Crystal & Symmetry & Method & Remark & Maximum local moment m$_{max}$ [μB] & Spontaneous magnetization [T] & abs((N_↑ − N_↓)/(N_↑ + N_↓)) at E$_{F}$ [%] & Energy of the lowest non-ferromagnetic order relative to the ferromagnetic state [meV per magnetic atom] & measured \\
\hline
NdMn$_{2}$Si$_{2}$ & I4/mmm & r²SCAN & 4f moments left out & 3.42 & 0.00 & 0.00 & -82 & ordered moment 2.83 μB (for Nd, 1.6 K, neutron diffraction), saturation moment per atom 1.03 μB (ThCr2Si2 type, powder, 4.2 K, at 20 kOe, Faraday method) \\
GdUTe6 & Amm2 & r2SCAN+rVV10 & the magnetic order is undecided & 7.07 & 0.13 & 39 & -2 & - \\